Formula	Symmetry	expt.	Theory	Calculated band gap [eV]
Sc2HfPt3SnSb2	Cmc21, orthorhombic	-	hybrid DFT (HSE06)	0.00
monoclinic copper germanium sulfide	-	band gap 1.59 eV (exciton photoluminescence)	an optimally tuned hybrid with spin-orbit coupling	1.16
Lu2SiO4(SO4)	I-4m2	-	DFT (r2SCAN)	5.72
La2SnO2S3	Pnma, orthorhombic	-	hybrid DFT (HSE06)	2.81
Al8C3N4	R-3m, rhombohedral	-	hybrid DFT (HSE06)	0.00
Ca3SnTe4	Pm-3m, cubic	-	hybrid DFT (HSE06)	0.73
Zr3Cu3Zn14	Im-3, cubic	-	DFT (r2SCAN)	0.00
CsCuS4	P212121, orthorhombic	-	hybrid DFT (HSE06)	2.86
W6OBr3Cl7	R32, rhombohedral	-	r²SCAN+rVV10	2.87
Mg18GeSe6S13	P1, triclinic	-	evGW0	3.61
HfRe	Pm-3m, cubic	-	DFT (r2SCAN)	0.00
NaBa5As2O	I4/mcm, tetragonal	-	hybrid DFT (HSE06)	0.00
Mg9PtAu8Sn5Ge4	I-4m2, tetragonal	-	DFT (r2SCAN)	0.00
CaB4O7	Pmn21	-	an optimally tuned hybrid	10.52
Cs2SiTe3	C2/m, monoclinic	-	hybrid DFT (HSE06)	1.84
Ca43Sc6Al17	P1, triclinic	-	DFT (r2SCAN)	0.00